First-principles data

compound; symmetry; case; method; remark; result; experiment
Pb4SnS4Se; C2; substitutional In impurity at the Sn site, 1 in 5; r2SCAN meta-GGA; doubtful: the cells may differ in a second way, such as a distortion that only some of them made, so their differences needn't come from the stated change; substitution energy E_sub -0.06 eV; -
Ca2MnTaO6; P2_1/m; -; PBEsol+DMFT; -; "long-time d-shell moment in the paramagnet (maximum over sites) 3.902 Bohr magnetons; largest instantaneous d-shell magnetic moment 3.982 Bohr magnetons"; -
Ta2Mo(110) slab; I4/mmm; 4.5 Å film; DFT-LDA; -; vacuum work function 4.39 eV; -
VNi2Al; Fm-3m; -; vdW-DF-cx; -; near-Fermi-level density of states (DOS, window half-width ≈ 0.4 eV) 1.064 states/eV per atom; -
Bi2AsS(11-20) slab; R-3m; 4.0 Å film; HSE06 hybrid DFT; -; computed band-gap energy 0.00 eV; -
TlSe-type thallium monosulfide(100) slab; -; 3.8 Å film; HSE06 hybrid DFT; -; computed band-gap energy 1.91 eV; bulk TlS (I4/mcm): band gap = 1.1 eV (single crystal)
bcc elemental iron; Im-3m; substitutional Be impurity, 1 in 32; DFT-LDA; -; "near-Fermi-level density of states (DOS, window half-width ≈ 0.4 eV) 1.041 states/eV per atom; spin polarisation near the Fermi level 20.97 %; total magnetization of the cell 67.25 Bohr magnetons; largest single-site spin moment (m_max) 2.244 Bohr magnetons"; -
Rh4Zn3Sb; I4/mmm; -; r²SCAN+D3(BJ); -; near-Fermi-level density of states (DOS, window half-width ≈ 0.2 eV) 0.194 states/eV per atom; -